Simulation summary

r²SCAN run on tetragonal thulium digermanate finished: volume = 13 Å³ per atom; vs measured: volume 12.78 Å³/atom (diffraction)
r2SCAN+U+rVV10 run on Br6MnPuTl (P-31c) finished: volume = 35 Å³ per atom
r2SCAN+rVV10 run on Cs2Se2Zn (Ibam) finished: volume = 35 Å³ per atom
r²SCAN run on C4ScZr3 (P2/c) finished: volume = 13 Å³ per atom
r²SCAN run on CaO24Sr7Ti8 (Pm-3m) finished: volume = 12 Å³ per atom
r²SCAN run on HfO7Si2Sr (P21/c) finished: volume = 13 Å³ per atom
r²SCAN run on solongoite B3Ca2ClH4O8 finished: volume = 10 Å³ per atom
r²SCAN run on CuGa6Ni5 (Cmmm) finished: volume = 12 Å³ per atom
r2SCAN+rVV10 run on C16H16Cl4N2O6U (P-1) finished: volume = 12 Å³ per atom; vs measured: volume 12.55 Å³/atom (298 K, diffraction)
r²SCAN run on AgCu6Zn12 (R-3) finished: volume = 13 Å³ per atom
r²SCAN run on K2NpO12W3 (R-3m) finished: volume = 16 Å³ per atom
r²SCAN run on Ba3O9OsTm2 (P-3m1) finished: volume = 15 Å³ per atom
r2SCAN+rVV10 run on C19H15ClN2O (P-1) finished: volume = 10 Å³ per atom
r2SCAN+rVV10 run on In5Ga2Bi5 (C2/m) finished: volume = 29 Å³ per atom
r2SCAN+rVV10 run on ZrHSeCl (R3m) finished: volume = 18 Å³ per atom
r2SCAN+rVV10 run on Ag5UCl12 (P-1) finished: volume = 25 Å³ per atom
r²SCAN run on MoTa5 (P4/mmm) finished: volume = 18 Å³ per atom
r²SCAN run on LaPt2Zr2 (I4/mmm) finished: volume = 24 Å³ per atom
r2SCAN+rVV10 run on Pr(NH2SO3)3·2H2O (P-1) finished: volume = 10 Å³ per atom
r²SCAN run on Ag10Si3S11 (P-1) finished: volume = 20 Å³ per atom
r²SCAN run on Ga4Ni3PtY2 (P-4m2) finished: volume = 16 Å³ per atom
r²SCAN run on AlCo3Mn5Nb3 (P3m1) finished: volume = 13 Å³ per atom
r²SCAN run on Cu3Ni (Cmmm) finished: volume = 11 Å³ per atom
r²SCAN run on Ga12Mg3Pd (P4/mmm) finished: volume = 17 Å³ per atom